First-principles data

Ba1 Cu1 Sc1 Te3 [#63], La_Ba, 1 of 6 replaced / r²SCAN / a-axis lattice constant 4.331 Å / b 14.62 Å / unit cell dimension c 11.02 Å / average of the 10 shortest interatomic distances from the doping site 3.538 Å / lattice volume change on a per-atom basis -1.829 %
monoclinic sodium hexafluoroferrate(III) / r²SCAN / a-axis lattice constant 5.449 Å / b 5.726 Å / unit cell dimension c 9.539 Å
Ag2Al2S3Se [C2] / r²SCAN / a-axis lattice constant 11.93 Å / b 5.748 Å / unit cell dimension c 5.849 Å
Ti2C [I41/amd], B substituting for C, 1 in 8 / r²SCAN / a-axis lattice constant 6.115 Å / unit cell dimension c 8.655 Å / average of the 6 shortest interatomic distances from the doping site 2.157 Å / lattice volume change on a per-atom basis 1.065 %
Cl3 Cs2 I3 Zr1 [#42], Te_Cl (site 2 of 2), 16.7% Te doping / HSE / a-axis lattice constant 11.29 Å / b 11.56 Å / unit cell dimension c 11.97 Å / average distance from the dopant atom to the nearest neighboring atom 2.841 Å / lattice volume change on a per-atom basis 3.739 %
Ga2 Sr1 Te4 [#66] / r²SCAN / a-axis lattice constant 6.772 Å / b 11.79 Å / unit cell dimension c 11.85 Å; vs measured: a = 6.74, b = 11.621, c = 11.634 Å (diffraction, on the paper's own axes)
Cd1 Hg6 Se1 Te6 [#44], Ga_Hg (site 1 of 3), 1 of 12 replaced / r²SCAN / a-axis lattice constant 4.574 Å / b 32.46 Å / unit cell dimension c 6.495 Å / average of the 4 shortest interatomic distances from the doping site 2.681 Å / lattice volume change on a per-atom basis -0.241 %
Cr8 V1 [#139] / r²SCAN / a-axis lattice constant 8.531 Å / unit cell dimension c 2.844 Å / density 7.491 g cm⁻³ / average nearest-neighbor distance ⟨d_NN⟩ 2.441 Å / mean interatomic distance between chromium and its 8 nearest neighbouring atoms 2.460 Å